Simulation summary

With r2SCANh, we obtain for pyrite-type nickel disulfide (space group Pa3̄, no. 205) (remark: in its own antiferromagnetic order) a net magnetic moment μ of 0.00 μB per atom.

With r2SCAN-L, we obtain for zinc telluride (space group F4̄3m, no. 216) an atomic volume of 28.8 A^3/atom. Experiment gives it a volume of 28.22 Å³/atom (diffraction).

With revTPSS, we obtain for Ni4B3 (space group Pnma) a heat of formation of -0.34 eV/atom. Measurements on it find a formation enthalpy of -179.1 kJ/mol, or -0.2652 eV/atom (orthorhombic, 298 K).

Calculations on NaGe3P3 (space group Pmc21) with revPBE yield a heat of formation of -0.19 eV/atom.

Calculations on ytterbium iron oxide (YbFe₂O₄) (space group R3̄m, no. 166) with r2SCAN+U yield a heat of formation of -2.29 eV/atom.

Calculations on samaria (space group C2/m, no. 12) (at the r²SCAN equilibrium geometry) with HLE17 (remark: 4f levels left out) yield a calculated minimum direct energy gap of 4.65 eV. When Sm2O3 (B-form, C2/m) is measured, the optical gap is 5.04 eV (film, 298 K, UV absorption edge).

With r2SCANh, we obtain for barium silver germanide (Ba₄Ag₃Ge₂₀) (space group Pm3̄n, no. 223) a heat of formation of -0.29 eV/atom.

With r2SCAN+rVV10, we obtain for L12 YPd₃ a heat of formation of -0.88 eV/atom. In experiments on YPd3 (Pm-3m), the formation enthalpy is -316 kJ/mol (direct synthesis calorimetry).

With DD-RSH-CAM with spin-orbit coupling, we obtain for cubic barium tin oxide (space group Pm3̄m, no. 221) (at the r²SCAN equilibrium geometry) a calculated bandgap energy of 3.69 eV. When it is measured, the band gap is 3.1 eV (perovskite).

Calculations on lithium barium tantalum oxide (LiBa₄Ta₃O₁₂) (space group P6₃mc, no. 186) with HSE06 hybrid DFT yield an ε_s of 39.4. Measurements on LiBa4Ta3O12 (8H) find a static permittivity of 28 (polycrystal, 298 K).

With revPBE+D3, we obtain for nickel molybdenum oxide (Ni₂Mo₃O₈) (space group P6₃mc, no. 186) (remark: D3 may have made this false) a Ni spin moment of 1.50 μB. Measurements on it find an ordered moment of 1.1 μB (hexagonal, polar honeycomb M2Mo3O8 type, single crystal, for Ni, 2 K, single-crystal neutron diffraction).

Calculations on BiCu3S3 (space group P212121) with revTPSS (remark: it relaxed far from the starting structure) yield a heat of formation of -0.14 eV/atom. Measurements on it find a formation enthalpy of -209.9 kJ/mol (298 K, EMF).